Computed values

Formula	Symmetry	Case	observed	Method	Remark	Result
AgCd2InS4	Pmn21	-	-	DFT (r2SCAN)	-	bulk modulus 59 GPa
BaLu2O4	Pnma, no. 62	-	-	hybrid DFT (HSE06)	-	calculated least direct gap 4.69 eV; calculated band gap with spin-orbit coupling 4.66 eV
PbZrO3	I4/m, no. 87	-	PbZrO3 (Pbam): volume = 14.27 Å³/atom (100 K, diffraction)	DFT (r2SCAN)	-	volume 17.3 Å³/atom
CaCuGe3	Cmmm, no. 65	-	-	DFT (r2SCAN)	-	volume 19.2 Å³/atom
TlCo3S3	R-3, no. 148	nonmagnetic calculation	-	DFT (r2SCAN)	-	formation energy -0.30 eV/atom
Na2BSO4F3	P-1, no. 2	(1 0 0)-oriented surface	-	r2SCAN+rVV10	-	ionization potential 7.27 eV
Ag16Sn7WTe8S16	Fmm2, no. 42	(0 1 0)-oriented surface	-	r2SCAN+rVV10	-	surface energy 0.39 J/m2
Ba7Al4Ge9	Fmm2, no. 42	-	-	DFT (r2SCAN)	-	bulk modulus 41 GPa
Sm2HgO4	C2/m	-	-	derived from a search for surface states (r2SCAN)	may differ on a face or cut of like energy; 4f levels left out	share of the crystal's semilocal gap that the face keeps 93 %
Ba3CuGa2	C2/c	(131) surface	-	DFT (PBEsol)	-	surface energy 0.55 J/m2
Ba7Al10	R-3m	-	-	DFT (r2SCAN)	-	volume 30.8 Å³/atom
ordered GaAs0.25P0.75	P-43m, no. 215	-	-	DD-r2SCANH with spin-orbit coupling	-	excess of the least direct gap over the band gap by DD-r2SCANH 0.00 eV
Ca2Ta2O7	P21, no. 4	-	-	the study of doping limits (r2SCAN, against HSE06's band edges)	-	n-type doping limit below the conduction-band bottom 0.23 eV; p-type doping limit above the valence-band top 1.57 eV
TaS5	P21/m	(012) surface	-	r2SCAN+rVV10	-	work function 4.90 eV
LuNiIr	Imma, no. 74	-	-	DFT (r2SCAN)	-	magnetic moment 0.00 μB/atom
Cs2BaNb2O7	C2/m, no. 12	-	-	DFT (r2SCAN)	-	bulk modulus 52 GPa